Simulation summary

Task: estimate the HSE06 hybrid DFT result for CuAu-type copper indium sulfide (-0.5% uniaxial strain along [110]).
Answer: lattice parameter a 3.938 Å, unit-cell parameter c 5.525 Å, density 4.699 g cm⁻³, average nearest-neighbor distance 2.373 Å, minimum first-shell distance around S 2.339 Å and longest center-to-vertex distance in the S coordination polyhedron 2.476 Å
In the lab, unstrained CuInS2 (chalcopyrite, I-42d) shows a density of 4.75 g/cm³. In the lab, unstrained CuInS2 (P-4m2) shows a = 3.932, c = 5.498 Å (single crystal, single-crystal X-ray diffraction).

Q: What does SG4 give for YIrInGa₄ [P4/mmm] (remark: doubtful: it includes the strain energy of another functional's geometry)?
A: The ΔHf is -0.56 eV per atom.